1. cubic Mn2CoGa (space group F-43m), biaxially strained by +3.6% in the (001) plane, cell otherwise fixed: mBEEF net spin moment 2.1 μB/atom [experiment: unstrained Mn2CoGa (F-43m): saturation moment per atom 0.5125 μB (polycrystal, 5 K, SQUID VSM magnetisation)]
2. tetragonal GdSnN (space group P4/nmm), at p = 0.5 GPa: DFT-PBEsol net spin moment 2.2 μB/atom
3. orthorhombic Mn3Ga2Al (space group Cmmm), +4.5% [010]/[001] shear strain: DFT-r2SCAN net spin moment 1.4 μB/atom
4. tetragonal Mn3RuSn8 (space group P422): DFT-PBEsol net spin moment 0.6 μB/atom
5. tetragonal Co2Pt2CuAl (space group P4mm): OFR2 net spin moment 0.5 μB/atom
6. tetragonal MoFe2AlN (space group P4/mmm): r2SCAN+rVV10 net spin moment 0.8 μB/atom
7. tetragonal Fe2Ni3Au (space group P4/mmm), cell parameters taken from Fe2Ni3Cu: HSEsol net spin moment 1.4 μB/atom
8. hexagonal MoVSe4 (space group P-6m2), cell parameters taken from MoVS4: SCAN net spin moment 0.2 μB/atom
9. rhombohedral ZnMn2SnO6 (space group R3): B1WC net spin moment 0.8 μB/atom
10. tetragonal SmAg2In (space group I4/mmm): DFT-HSE06 net spin moment 0.0 μB/atom
11. trigonal MnSnTaS6 (space group P3m1): PBEsol+SOC net spin moment 0.3 μB/atom
12. tetragonal Mn2PdGe (space group P4/mmm): DFT-PBEsol net spin moment 1.4 μB/atom
13. rhombohedral CdNiC2O6 (space group R-3), (0001) in-plane biaxial strain of -2%: DFT-HSE06 net spin moment 0.2 μB/atom
14. cubic Fr2MnCl6 (space group Fm-3m): DFT-HSE06 net spin moment 0.3 μB/atom
15. cubic HfRhCo4 (space group F-43m): OFR2 net spin moment 1.1 μB/atom
16. CuGeF6 (space group P-1), -1% biaxial strain in the (001) plane: WC net spin moment 0.1 μB/atom
17. Fe4Pt5 (space group I4/mmm): DFT-r2SCAN net spin moment 1.7 μB/atom
18. tetragonal MnFe2Co3 (space group P4/mmm): DFT-PBEsol net spin moment 2.3 μB/atom
19. L12 Fe3Ge, (001) in-plane biaxial strain of +0.8%: DFT-r2SCAN net spin moment 2.0 μB/atom [experiment: unstrained Fe3Ge (cubic L1_2 (ε1), Pm-3m): saturation moment per atom 1.65 μB (0 K)]
20. Mn4Al3In (space group I4/mmm): DFT-PBEsol net spin moment 1.2 μB/atom
21. tulameenite (FePt2Cu): SOGGA net spin moment 0.9 μB/atom
22. Gd2ScInO (space group P4/mmm): DFT-HSE06 (remark: not the ground state) net spin moment 3.2 μB/atom
23. rhombohedral CoPtF6 (space group R-3), (10-10) in-plane biaxial strain of +1.6%: r2SCAN+rVV10 net spin moment 0.4 μB/atom
24. monoclinic Cu2Br3Cl (space group Pm): rVV10 net spin moment 0.1 μB/atom
25. FePt3B2 (space group Fmm2), on the lattice of FeNi3B2: DFT-PBEsol net spin moment 0.1 μB/atom
26. SbFeO3 (space group Pm): DFT-PBEsol (remark: not the ground state) net spin moment 1.0 μB/atom
27. orthorhombic GdScO3 (space group Pnma), +3% strain along the [100] axis, no transverse cell relaxation: DFT-HSE06 net spin moment 1.4 μB/atom
28. full-Heusler CrCo2Al: PBEsol+SOC net spin moment 0.7 μB/atom [experiment: saturation moment per atom 0.388 μB (ground state)]
29. XA-type Fe2CoSi, (001) in-plane biaxial strain of +0.75%: PBEsol+SOC net spin moment 1.2 μB/atom [experiment: unstrained Fe2CoSi (inverse Heusler Xa (Hg2CuTi type), F-43m): saturation moment per atom 1.248 μB]
30. tetragonal MnPt5 (space group P4/mmm): DFT-PBEsol (remark: not the ground state) net spin moment 0.6 μB/atom
31. tetragonal HfTiMoCo (space group P4mm): DFT (LDA) net spin moment 0.0 μB/atom
32. cubic Co3Ge (space group Pm-3m): DFT-r2SCAN (remark: doubtful: the cells may be in different spin or electronic states, so their differences needn't come from the stated change) net spin moment 1.2 μB/atom